Calculated properties

## As1 Bi1 Se2 Te1 (P2$_1$/m, monoclinic), at a pressure of 3 GPa
PET-OMAD-S+D3(BJ) (machine-learned potential) results
volume: 24.1 Å³/atom

## Al1 Ge2 Hf2 (C2/m, monoclinic)
r²SCAN+SOC results
volume: 17.6 Å³/atom

## C1 O1 Ti4 (P2/m, monoclinic)
vdW-DF2 results
density of states within about 0.2 eV of the Fermi level: 0.912 states/eV per atom

## C2 Hf1 Si1 (P3m1, trigonal)
MN12-SX results
calculated smallest direct gap: 2.169 eV

## Au9 Ni1 Pt2 (C2/m, monoclinic), (001) biaxial strain, ε = -1.5%
DFT (r2SCAN) results
lattice constant a: 4.883 Å
lattice constant b: 8.454 Å
lattice constant c: 9.668 Å
density: 18.73 g/cm³
mean distance to the nearest neighbour: 2.798 Å
shortest distance from Ni to its first shell of neighbours: 2.786 Å

## Sc3In2Al2N7 (R-3m), -2% biaxial strain in the (0001) plane
PET-OMat-S (machine-learned potential) results
lowest optical phonon at the zone centre (negative if imaginary): 74.64 cm⁻¹

## Ca1 F1 N1 Sr1 (R3m, rhombohedral)
DFT (PBEsol) results
calculated band gap: 1.65 eV

## S1 Se5 Sn2 Zr1 (P3m1, trigonal)
rVV10 results
volume: 26.1 Å³/atom

## Ag1 Be1 Na1 Se4 Si1 (I$\bar{4}$, tetragonal), uniaxially strained by -2.4% along [110], zero transverse strain
DFT (r2SCAN) results
lowest optical phonon at the zone centre (negative if imaginary): 38.13 cm⁻¹
mean electronic relative permittivity: 5.924
long-wavelength refractive index (mean over directions): 2.434

## Ga1 Si1 Ti6 (Pm$\bar{3}$, cubic)
DFT (r2SCAN) results
energy of formation: -0.40 eV/atom

## Be1 Cd1 O4 Zn2 (R3m, rhombohedral)
PBEsol+U results
remark: doubtful
hole mass (harmonic mean over directions): 0.771 m_e

## Ag1 Cu1 Sn1 (Amm2, orthorhombic)
r²SCAN+SOC results
volume: 18.6 Å³/atom

## Cs2Pb2I2Cl3Br (Amm2), +1.8% shear strain between [100] and [001]
SG4 results
calculated band gap: 1.61 eV

## ZrRhPdPt (Pmmm)
RPA@r²SCAN results
energy of formation: -0.90 eV/atom

## Na2PtF6 (Fm-3m)
vdW-DF2 results
calculated smallest direct gap: 2.189 eV

## baddeleyite-type TaNO
B1WC results
calculated smallest direct gap: 3.321 eV
experiment: smallest direct gap 2.67 eV (powder, optical)

## Ag1 Ga2 Li1 S4 (I$\bar{4}$2m, tetragonal)
BEEF-vdW results
volume: 21.3 Å³/atom

## TiAu4 (I4/m), +0.8% biaxial strain in the (110) plane
r²SCAN+D3(BJ)-ATM results
remark: doubtful: the average over energy may be far from the value at the Fermi level itself, and can even change the other way
density of states within about 0.2 eV of the Fermi level: 0.649 states/eV per atom

## Ge8 Pb3 Sn1 (Cm, monoclinic)
MACE-MPA-0 (machine-learned potential) results
bulk modulus: 46 GPa

## O1 Sc2 Se1 (R$\bar{3}$m, rhombohedral)
DFT (r2SCAN) results
lowest optical phonon at the zone centre (negative if imaginary): 186.7 cm⁻¹

## Ca1 Cl6 Rh1 (R$\bar{3}$m, rhombohedral)
DFT (r2SCAN) results
volume: 30.8 Å³/atom

## Ti4WNi3 (P4/mmm)
DFT (r2SCAN) results
lowest optical phonon at the zone centre (negative if imaginary): 66.86 cm⁻¹

## C2 Ga2 Mo3 Zr1 (P3m1, trigonal)
DFT (r2SCAN) results
energy of formation: -0.34 eV/atom

## Pb1 Pt2 Sn1 (P$\bar{6}$m2, hexagonal)
r²SCAN+SOC results
density of states within about 0.4 eV of the Fermi level: 0.412 states/eV per atom
energy of mixing from PtSn and PtPb in the P63/mmc structure: 13.36 meV/atom

## CaGaAlS4 (Cmcm)
DFT (PBEsol) results
lowest optical phonon at the zone centre (negative if imaginary): 33.44 cm⁻¹
mean electronic relative permittivity: 5.170
long-wavelength refractive index (mean over directions): 2.274

## Mo1 Ta2 W4 (R$\bar{3}$m, rhombohedral), under uniaxial strain of +0.8% in the [0001] direction
DFT (PBEsol) results
density of states within about 0.2 eV of the Fermi level: 0.390 states/eV per atom
energy relative to the unstrained cell: 0.951 meV/atom
uniaxial stress, positive in tension: 2.221 GPa

## Al3GaC2O2 (Fmm2), +1.6% uniaxial strain along [010]
HISS results
volume: 11.3 Å³/atom

## Na3Ti2CoO6 (C2/m)
DFT (r2SCAN) results
energy of formation: -2.52 eV/atom

## Ga1 N1 Ti3 (Pm$\bar{3}$m, cubic)
LAK results
density of states within about 0.4 eV of the Fermi level: 1.072 states/eV per atom

## SrIrZn2 (Cm)
MACE-MPA-0 (machine-learned potential) results
volume: 22.9 Å³/atom

## As4 Ga6 In1 Sb3 (Cm, monoclinic)
DFT (r2SCAN) results
lowest optical phonon at the zone centre (negative if imaginary): 40.60 cm⁻¹

## Mg3Ru2Ag (P4/mmm)
DFT (PBEsol) results
lowest optical phonon at the zone centre (negative if imaginary): 94.83 cm⁻¹